Computed values

[r²SCAN] ZrIrSb (zirconium iridium antimonide) (No. 216): atomic volume = 21.2 Å³ per atom
[r²SCAN-L] ZrTi3Ta4Si4 (I4mm): atomic volume = 17.0 Å³ per atom
[HSE] intermetallic CaScZn4 (No. 47): atomic volume = 19.4 Å³ per atom
[GGA-PBEsol] Cd3Hg2S2Te3 (No. 44): atomic volume = 30.2 Å³ per atom
[HSE] intermetallic HfZrMoRh (No. 99): atomic volume = 17.8 Å³ per atom
[MS0] intermetallic Fe2PtPd (No. 65): atomic volume = 13.5 Å³ per atom
[rMS-RPBEl] intermetallic Au2AgIn2Sn (No. 115): atomic volume = 23.1 Å³ per atom
[GGA-PBEsol] chalcopyrite BeSiN2, at p = 2.5 GPa: atomic volume = 8.3 Å³ per atom; vs measured: BeSiN2 (Pna21) at ambient pressure: volume 8.36 Å³/atom (diffraction)
[HSE] Lu3AuO6 (lutetium gold oxide) (No. 2): atomic volume = 12.9 Å³ per atom
[r²SCAN] Sc3Co2PdAg3Zn3 (No. 44): atomic volume = 16.0 Å³ per atom
[PET-OMAD-S (machine-learned potential)] intermetallic Ti2Ni (No. 139): atomic volume = 14.1 Å³ per atom; vs measured: Ti2Ni (Fd-3m): volume 15.11 Å³/atom (diffraction)
[r²SCAN+D4+SOC] Mg2Zn2STe3 (No. 25): atomic volume = 28.0 Å³ per atom
[HSE] TlYS2 (thallium yttrium sulfide) (No. 160): atomic volume = 26.4 Å³ per atom
[SCAN0] Sc2InAl3N6 (P-3m1), +0.8% biaxial strain in the (0001) plane: atomic volume = 10.0 Å³ per atom
[HSE] SrZnO2 (R-3m): atomic volume = 18.9 Å³ per atom; vs measured: SrZnO2 (Pnma): volume 13.90 Å³/atom (diffraction)
[BEEF-vdW] Ga4AlP4As (No. 44), (010) biaxial strain, ε = +1.6%: atomic volume = 22.1 Å³ per atom
[HSE] intermetallic ScRhNiCd (No. 216): atomic volume = 15.7 Å³ per atom
[r²SCAN] SnSi2Ge2 (No. 8), at p = 0.5 GPa: atomic volume = 23.6 Å³ per atom
[BEEF-vdW] Sr2AlNbO6 (strontium aluminum niobium oxide) (No. 87), uniaxial strain ε = -1.2% along [110] (remark: doubtful): atomic volume = 12.1 Å³ per atom
[GGA-PBEsol] chalcopyrite CuGaTe2, uniaxial strain ε = -1.5% along [110]: atomic volume = 26.6 Å³ per atom
[PET-OMAD-S (machine-learned potential)] intermetallic RuNiAl2 (No. 225): atomic volume = 12.4 Å³ per atom
[LDA] PtTe2 (platinum telluride) (No. 205): atomic volume = 23.2 Å³ per atom; vs measured: PtTe2 (P-3m1): volume 24.43 Å³/atom (diffraction)
[PET-OMat-S (machine-learned potential)] Sr5Se4Te (Immm), +2.4% uniaxial strain along [001]: atomic volume = 33.0 Å³ per atom
[GFN1-xTB (tight binding)] Ga5PAs4 (No. 119), (001) biaxial strain, ε = +1.6%: atomic volume = 24.1 Å³ per atom
[MEAM (force field)] Pd (No. 225), (111) biaxial strain, ε = -1.5%: atomic volume = 14.5 Å³ per atom; vs measured: unstrained Pd (Fm-3m): volume 14.75 Å³/atom (diffraction)
[GGA-PBEsol] intermetallic CsK3Au2Bi2 (No. 6): atomic volume = 36.4 Å³ per atom
[SevenNet-0 (machine-learned potential)] La2ZnHg5Si2 (lanthanum zinc mercury silicide) (No. 38): atomic volume = 23.9 Å³ per atom
[HSE] intermetallic Sc2HfCu (No. 123): atomic volume = 20.6 Å³ per atom
[MS-B86bl] Cd2Hg3Te5 (cadmium mercury telluride) (No. 160): atomic volume = 35.5 Å³ per atom
[PET-MAD-S 1.6 (machine-learned potential)] BaSrZn2SiGa (No. 156): atomic volume = 26.0 Å³ per atom
[PET-OMAD-S+D3(BJ) (machine-learned potential)] LiZnPO4 (No. 82): atomic volume = 11.5 Å³ per atom; vs measured: LiZnPO4 (Cc): volume 12.02 Å³/atom (diffraction)
[HISS] PtGe2 (platinum germanide) (No. 58), (001) biaxial strain, ε = -2%: atomic volume = 17.0 Å³ per atom; vs measured: unstrained PtGe2 (Pnnm): volume 17.39 Å³/atom (diffraction)